{"compound": "ScTiCu4In2", "space_group": "P4/mmm", "method": "DFT (r2SCAN)", "resistivity from phonons at 300 K (in the basal plane) [μΩ cm]": 15.05, "resistivity from phonons at 300 K (along c) [μΩ cm]": 14.54, "electron-phonon coupling constant λ": 0.193, "electrons' mean free path at 300 K [nm]": 12.54}
{"compound": "AsC₂Hf₄In", "space_group": "P-6m2, no. 187", "method": "DFT (r2SCAN)", "resistivity from phonons at 300 K (in the basal plane) [μΩ cm]": 15.62, "resistivity from phonons at 300 K (along c) [μΩ cm]": 78.35, "electron-phonon coupling constant λ": 0.338, "electrons' mean free path at 300 K [nm]": 7.903}
{"compound": "Al₂NiRh", "space_group": "P3m1, no. 156", "system": "lattice fixed to that of NiCuAl₂", "method": "DFT (r2SCAN)", "resistivity from phonons at 300 K (in the basal plane) [μΩ cm]": 10.27, "resistivity from phonons at 300 K (along c) [μΩ cm]": 22.59, "electron-phonon coupling constant λ": 0.309, "electrons' mean free path at 300 K [nm]": 8.142}
{"compound": "MoTi₂Zn₃", "space_group": "P4/mmm, no. 123", "method": "DFT (PBEsol)", "remark": "doubtful", "resistivity from phonons at 300 K (in the basal plane) [μΩ cm]": 21.83}
{"compound": "GeScZr", "space_group": "P4/nmm, no. 129", "method": "DFT (PBEsol)", "resistivity from phonons at 300 K (in the basal plane) [μΩ cm]": 39.24, "resistivity from phonons at 300 K (along c) [μΩ cm]": 83.65, "electron-phonon coupling constant λ": 0.458, "electrons' mean free path at 300 K [nm]": 3.621}
{"compound": "Al₂Y₃Zn", "space_group": "P4/mmm, no. 123", "method": "DFT (r2SCAN)", "resistivity from phonons at 300 K (in the basal plane) [μΩ cm]": 28.79, "resistivity from phonons at 300 K (along c) [μΩ cm]": 38.08, "electron-phonon coupling constant λ": 0.254, "electrons' mean free path at 300 K [nm]": 8.081}
{"compound": "PdPt₃Si₂Y₂", "space_group": "P3m1, no. 156", "system": "lattice fixed to that of Y₂Pt₃PdGa₂", "method": "DFT (r2SCAN)", "resistivity from phonons at 300 K (in the basal plane) [μΩ cm]": 17.36, "resistivity from phonons at 300 K (along c) [μΩ cm]": 52.95, "electron-phonon coupling constant λ": 0.447, "electrons' mean free path at 300 K [nm]": 6.503}
{"compound": "AgCaGa₃", "space_group": "I-4m2, no. 119", "system": "lattice fixed to that of CaMgGa₃", "method": "DFT (PBEsol)", "resistivity from phonons at 300 K (in the basal plane) [μΩ cm]": 16.23, "resistivity from phonons at 300 K (along c) [μΩ cm]": 17.75, "electron-phonon coupling constant λ": 0.433, "electrons' mean free path at 300 K [nm]": 8.856}
{"compound": "Si₂Sr", "space_group": "P6₃/mmc, no. 194", "method": "DFT (r2SCAN)", "resistivity from phonons at 300 K (in the basal plane) [μΩ cm]": 22.62, "resistivity from phonons at 300 K (along c) [μΩ cm]": 26.38, "electron-phonon coupling constant λ": 0.379, "electrons' mean free path at 300 K [nm]": 10.22}
{"compound": "Mo₃Ta₂V", "space_group": "P4/mmm, no. 123", "system": "lattice fixed to that of Ta₂NbMo₃", "method": "DFT (r2SCAN)", "resistivity from phonons at 300 K (in the basal plane) [μΩ cm]": 7.549, "resistivity from phonons at 300 K (along c) [μΩ cm]": 9.482, "electron-phonon coupling constant λ": 0.400, "electrons' mean free path at 300 K [nm]": 9.846}
{"compound": "Y3PSe2", "space_group": "P-3m1", "system": "on the lattice of Y3PS2", "method": "DFT (r2SCAN)", "resistivity from phonons at 300 K (in the basal plane) [μΩ cm]": 18.16, "resistivity from phonons at 300 K (along c) [μΩ cm]": 16.60, "electron-phonon coupling constant λ": 0.393, "electrons' mean free path at 300 K [nm]": 7.757}
{"compound": "bcc Ta", "system": "biaxially strained by -1.5% in the (111) plane, cell otherwise fixed", "measured": "unstrained Ta (Im-3m): resistivity 13.1 μΩ cm (polycrystal, 293 K, handbook value), electron–phonon coupling constant 0.69 (tunnelling); unstrained Ta (bcc, Im-3m): resistivity 12.4 μΩ cm (291 K)", "method": "DFT (r2SCAN)", "resistivity from phonons at 300 K (in the basal plane) [μΩ cm]": 12.84, "resistivity from phonons at 300 K (along c) [μΩ cm]": 12.79, "electron-phonon coupling constant λ": 0.980, "electrons' mean free path at 300 K [nm]": 3.636}
{"compound": "Hf₂Te", "space_group": "I4/mmm, no. 139", "system": "lattice fixed to that of Ti₂Te", "method": "DFT (PBEsol)", "resistivity from phonons at 300 K (in the basal plane) [μΩ cm]": 19.20, "resistivity from phonons at 300 K (along c) [μΩ cm]": 13.87, "electron-phonon coupling constant λ": 0.488, "electrons' mean free path at 300 K [nm]": 6.161}
{"compound": "Mo₂NbSb", "space_group": "P4₂/mmc, no. 131", "method": "DFT (r2SCAN)", "resistivity from phonons at 300 K (in the basal plane) [μΩ cm]": 18.94, "resistivity from phonons at 300 K (along c) [μΩ cm]": 18.88, "electron-phonon coupling constant λ": 0.514, "electrons' mean free path at 300 K [nm]": 5.680}
{"compound": "HfZrSnN", "space_group": "P-6m2", "method": "DFT (r2SCAN)", "resistivity from phonons at 300 K (in the basal plane) [μΩ cm]": 15.61, "resistivity from phonons at 300 K (along c) [μΩ cm]": 53.88, "electron-phonon coupling constant λ": 0.573, "electrons' mean free path at 300 K [nm]": 6.268}
{"compound": "ordered Zr₂Si₀.₅Sn₀.₅", "space_group": "I422, no. 97", "method": "DFT (r2SCAN)", "resistivity from phonons at 300 K (in the basal plane) [μΩ cm]": 38.05, "resistivity from phonons at 300 K (along c) [μΩ cm]": 17.73, "electron-phonon coupling constant λ": 0.234, "electrons' mean free path at 300 K [nm]": 8.624}
{"compound": "AgAu₂Cu", "space_group": "P4/mmm, no. 123", "method": "DFT (r2SCAN)", "resistivity from phonons at 300 K (in the basal plane) [μΩ cm]": 2.597, "resistivity from phonons at 300 K (along c) [μΩ cm]": 3.618, "electron-phonon coupling constant λ": 0.189, "electrons' mean free path at 300 K [nm]": 32.07}
{"compound": "Zr2C", "space_group": "P-3m1", "method": "DFT (PBEsol)", "resistivity from phonons at 300 K (in the basal plane) [μΩ cm]": 20.35, "resistivity from phonons at 300 K (along c) [μΩ cm]": 45.47, "electron-phonon coupling constant λ": 0.231, "electrons' mean free path at 300 K [nm]": 7.538}
{"compound": "Ti4AsSiN2", "space_group": "P-6m2", "system": "on the lattice of Ti4AuSiN2", "method": "DFT (r2SCAN)", "resistivity from phonons at 300 K (in the basal plane) [μΩ cm]": 24.13, "resistivity from phonons at 300 K (along c) [μΩ cm]": 69.73, "electron-phonon coupling constant λ": 0.594, "electrons' mean free path at 300 K [nm]": 3.939}
{"compound": "AgPd", "space_group": "P3m1, no. 156", "method": "DFT (PBEsol)", "resistivity from phonons at 300 K (in the basal plane) [μΩ cm]": 5.228, "resistivity from phonons at 300 K (along c) [μΩ cm]": 6.362, "electron-phonon coupling constant λ": 0.164, "electrons' mean free path at 300 K [nm]": 20.70}
{"compound": "AlScSi", "space_group": "I4/mmm, no. 139", "system": "lattice fixed to that of ScAlGe", "method": "DFT (PBEsol)", "resistivity from phonons at 300 K (in the basal plane) [μΩ cm]": 23.51, "resistivity from phonons at 300 K (along c) [μΩ cm]": 24.05, "electron-phonon coupling constant λ": 0.378, "electrons' mean free path at 300 K [nm]": 6.832}
{"compound": "CoLaSi₃", "space_group": "I4mm, no. 107", "method": "DFT (PBEsol)", "resistivity from phonons at 300 K (in the basal plane) [μΩ cm]": 24.42, "resistivity from phonons at 300 K (along c) [μΩ cm]": 33.15, "electron-phonon coupling constant λ": 0.360, "electrons' mean free path at 300 K [nm]": 7.141}
{"compound": "Ni₂RuW", "space_group": "I-4m2, no. 119", "method": "DFT (r2SCAN)", "resistivity from phonons at 300 K (in the basal plane) [μΩ cm]": 21.95, "resistivity from phonons at 300 K (along c) [μΩ cm]": 15.66, "electron-phonon coupling constant λ": 0.325, "electrons' mean free path at 300 K [nm]": 6.023}
{"compound": "Cu₂Rh", "space_group": "I4/mmm, no. 139", "method": "DFT (r2SCAN)", "resistivity from phonons at 300 K (in the basal plane) [μΩ cm]": 9.464, "resistivity from phonons at 300 K (along c) [μΩ cm]": 15.25, "electron-phonon coupling constant λ": 0.269, "electrons' mean free path at 300 K [nm]": 7.705}
{"compound": "NbPt₆Ti", "space_group": "P4/mmm, no. 123", "system": "lattice fixed to that of TiNbRu₆", "method": "DFT (PBEsol)", "resistivity from phonons at 300 K (in the basal plane) [μΩ cm]": 31.70, "resistivity from phonons at 300 K (along c) [μΩ cm]": 41.46, "electron-phonon coupling constant λ": 0.335, "electrons' mean free path at 300 K [nm]": 4.511}
{"compound": "NbB4", "space_group": "P63/mmc", "method": "DFT (r2SCAN)", "resistivity from phonons at 300 K (in the basal plane) [μΩ cm]": 35.30, "resistivity from phonons at 300 K (along c) [μΩ cm]": 8.458, "electron-phonon coupling constant λ": 0.502, "electrons' mean free path at 300 K [nm]": 6.926}
{"compound": "YPt6B2", "space_group": "P6/mmm", "method": "DFT (r2SCAN)", "resistivity from phonons at 300 K (in the basal plane) [μΩ cm]": 9.220, "resistivity from phonons at 300 K (along c) [μΩ cm]": 6.814, "electron-phonon coupling constant λ": 0.227, "electrons' mean free path at 300 K [nm]": 17.50}
{"compound": "AlNb", "space_group": "P4/nmm, no. 129", "method": "DFT (PBEsol)", "resistivity from phonons at 300 K (in the basal plane) [μΩ cm]": 27.61, "resistivity from phonons at 300 K (along c) [μΩ cm]": 45.71, "electron-phonon coupling constant λ": 0.634, "electrons' mean free path at 300 K [nm]": 3.353}
{"compound": "TeTi₂", "space_group": "I4/mmm, no. 139", "method": "DFT (PBEsol)", "resistivity from phonons at 300 K (in the basal plane) [μΩ cm]": 21.78, "resistivity from phonons at 300 K (along c) [μΩ cm]": 17.69, "electron-phonon coupling constant λ": 0.335, "electrons' mean free path at 300 K [nm]": 5.956}
{"compound": "SiZnZr", "space_group": "P-6m2, no. 187", "method": "DFT (PBEsol)", "resistivity from phonons at 300 K (in the basal plane) [μΩ cm]": 22.20, "resistivity from phonons at 300 K (along c) [μΩ cm]": 17.88, "electron-phonon coupling constant λ": 0.119, "electrons' mean free path at 300 K [nm]": 20.52}
{"compound": "InNV₂", "space_group": "P6₃/mmc, no. 194", "method": "DFT (r2SCAN)", "resistivity from phonons at 300 K (in the basal plane) [μΩ cm]": 41.45, "resistivity from phonons at 300 K (along c) [μΩ cm]": 91.24, "electron-phonon coupling constant λ": 0.708, "electrons' mean free path at 300 K [nm]": 2.324}
{"compound": "TaNiSi", "space_group": "P-62m", "system": "on the lattice of ZrNiSi", "method": "DFT (PBEsol)", "remark": "doubtful", "resistivity from phonons at 300 K (in the basal plane) [μΩ cm]": 313.6, "resistivity from phonons at 300 K (along c) [μΩ cm]": 128.8, "electron-phonon coupling constant λ": 1.015, "electrons' mean free path at 300 K [nm]": 1.233}